First-principles data

r2SCAN gives NiPd7Cu4Sn4 in P-43m, no. 215 a density of states N(E) averaged over approximately E_F ± 0.4 eV of 0.415 states/eV per atom.
HSE06 predicts that a V_Ge^0 center (site 2 of 5) in Ge5Si11 in P3m1, no. 156 (cell size N_atoms = 64) has a computed electronic gap between occupied and empty levels of 0.091 eV.
PBEsol gives the YPd2Si(10-10) surface in P6_3/mmc, no. 194 (14.7 Å thick film) a density of states N(E) averaged over approximately E_F ± 0.2 eV of 0.460 states/eV per atom.
r²SCAN+D3(BJ) predicts that β-indium(II) selenide has a hole conductivity effective mass (directional harmonic mean) of 0.230 m0. Experimentally, InSe (3-layer polytype, R3m) has a hole mass of 0.73 m_e (in the basal plane, photoluminescence of acceptor levels).
MACE-MPA-0 (machine-learned potential) predicts that Mn4Co3Ni in P4/mmm has a G_Hill of 93.41 GPa, a Hill Young's modulus E_H of 236.9 GPa, an elastic stiffness constant C11 of 239.9 GPa, an elastic stiffness constant C12 of 135.0 GPa, an elastic stiffness constant C13 of 133.8 GPa and an elastic stiffness constant C33 of 248.8 GPa.
r²SCAN-L predicts that Mg2Au3AgHg3 in Cm, no. 8 has a computed electronic band gap of 0.0 eV.
PET-OMat-S (machine-learned potential) gives Mn2FePtNi6Pd2 in P1, no. 1 a G_Hill of 83.05 GPa, a Hill Young's modulus E_H of 214.6 GPa, a maximum zone-centre phonon frequency ω_max of the modelled cell of 281.2 cm-1, a mixing energy relative to Mn2FePtNi8 and Mn2FePtPd8 in the Cm structure of 32.30 meV atom⁻¹, a Poisson's ratio (Voigt–Reuss–Hill average) of 0.292 and an aggregate compressional wave velocity V_P of 5.263 km s⁻¹.
SOGGA predicts that a Br_Cl center in PbFCl-type gadolinium oxide chloride (1/8 substitution) (remark: doubtful: it includes the strain energy of another functional's geometry) has a substitutional energy of 0.5 eV.
LDA gives a Li_Zn center (site 3 of 3) in Mg3Cd2Zn3O8 in Pm, no. 6 (1/6 substitution) (remark: doubtful: it includes the strain energy of another functional's geometry) a substitutional energy of 1.2 eV.
r2SCAN predicts that La2AgCu in Pmn2_1, no. 31 has an a of 4.801 Å, a cell parameter along the b axis of 7.731 Å, a c-axis length of 5.779 Å, a mass density of 6.954 g/cm3, a ⟨d_NN⟩ of 2.931 Å and a smallest interatomic separation of 2.804 Å.
PBEsol+D3(BJ) gives potassium-site rubidium in KCNSe in P2$_{1}$/c (1 of 8 replaced) (remark: doubtful: it includes the strain energy of another functional's geometry) a substitutional energy of 0.0 eV.
r²SCAN+rVV10+SOC gives Ti6Bi2N in P-3m1 a density of states N(E) averaged over approximately E_F ± 0.2 eV of 0.940 states/eV per atom.
PBEsol gives the ScHfRhCo(110) surface in F-43m, no. 216 (6.7 Å thick film) a maximum site-projected spin moment of 0.000 μ_B.
r2SCAN gives Sn substituting for Al in Ti2Pd9Al in P4/mmm (1 in 4) a density of states N(E) averaged over approximately E_F ± 0.4 eV of 0.387 states/eV per atom.
BEEF-vdW predicts that In2Ga2Te3S3 in Cm, no. 8 has a 50th-percentile optical transition energy of 3.760 eV and a mixing energy relative to InGaS3 and InGaTe3 in the Cmc21 structure of 60.31 meV atom⁻¹.
r2SCAN predicts that a Si_As center (7-fold site) in CaAs2 in Pnma, no. 62 (1/16 substitution) has a substitutional energy of 1.0 eV.
r²SCAN+rVV10 predicts that Hf substituting for Ti in TiNb6Ga in Amm2 (1 in 4) has a substitutional energy of 0.2 eV.
HISS predicts that a Pb_Sc center in NiAs-type scandium monotelluride in P6_3/mmc, no. 194 (1/24 substitution) has a density of states N(E) averaged over approximately E_F ± 0.4 eV of 0.423 states/eV per atom.
r²SCAN+D3(BJ)-ATM predicts that a Cl_Br center in InSnVBr6 in P312, no. 149 (1/18 substitution) has a total spin magnetic moment of the cell of 6 μ_B and a maximum site-projected spin moment of 2.296 μ_B.
EV93 predicts that a neutral Bi vacancy (8-fold site) in Ba5Bi2O2 in P4/mmm (36-atom cell) (remark: doubtful: the moment doesn't fit the electron count, so bands are partly filled on this k-mesh) has a total spin magnetic moment of the cell of 0.742 μ_B and a maximum site-projected spin moment of 0.014 μ_B.
PET-OMat-S (machine-learned potential) gives NbRuRhAl in P4mm, no. 99 a wavenumber of the lowest-lying optical phonon at the Brillouin zone centre (negative if imaginary) of 125.2 cm-1.
r²SCAN+D3(BJ)-ATM gives the Ti3Mo5(010) surface in C2/m, no. 12 (4.5 Å thick film) a γ_surf of 2.8 J/m2.
r2SCAN predicts that TiGa in I4_1/amd, no. 141 has an a of 3.681 Å, a c-axis length of 19.27 Å, a mass density of 5.985 g/cm3, a ⟨d_NN⟩ of 2.556 Å and a smallest interatomic separation of 2.482 Å.
PBEsol gives Sr2Au2Ge3 in Cmcm a wavenumber of the lowest-lying optical phonon at the Brillouin zone centre (negative if imaginary) of -26.75 cm-1.